When B2 CoGa (No. 221) is calculated with DFT (PBEsol) (remark: doubtful: it includes the strain energy of another functional's geometry), the ΔH$_f$ is -0.32 eV atom⁻¹. When CoGa (Pm-3m) is measured, the formation enthalpy is -71 kJ/mol (B2). We ran DFT (PBE) on Heusler Co$_2$MnSi (No. 225) (remark: doubtful: it includes the strain energy of another functional's geometry) and found that its ΔH$_f$ is -0.41 eV atom⁻¹. In experiments on Co2MnSi (Fm-3m), the formation enthalpy is -169 kJ/mol (at 298 K, by direct synthesis calorimetry). We ran r2SCAN+rVV10 on BN (P-6m2) and found that its ΔH$_f$ is -1.45 eV atom⁻¹. In experiments on BN (hexagonal, P63/mmc), the formation enthalpy is -60.2 kcal/mol (298 K, fluorine combustion calorimetry). When ZB indium(III) phosphide is calculated with DFT (PBE) (remark: doubtful: it includes the strain energy of another functional's geometry), the ΔH$_f$ is -0.22 eV atom⁻¹. Experimentally, it has a formation enthalpy of -75 kJ/mol (298 K, thermochemical tables). We ran MACE-MPA-0 (machine-learned potential) on orthorhombic ordered AlTa$_{0.75}$Nb$_{0.25}$O$_4$ (No. 71) and found that its ΔH$_f$ is -3.01 eV atom⁻¹. We ran DFT (LDA) on triclinic Al2 N4 Sc1 Y1 (No. 1) and found that its ΔH$_f$ is -1.93 eV atom⁻¹. We ran DFT (PBEsol) on tetragonal Ca1 Na5 P3 Sr1 (No. 119) (remark: doubtful: it includes the strain energy of another functional's geometry) and found that its ΔH$_f$ is -0.58 eV atom⁻¹. When rhombohedral ordered CdS$_{0.5}$Se$_{0.5}$ (No. 160) is calculated with MACE-MPA-0 (machine-learned potential), the ΔH$_f$ is -0.63 eV atom⁻¹.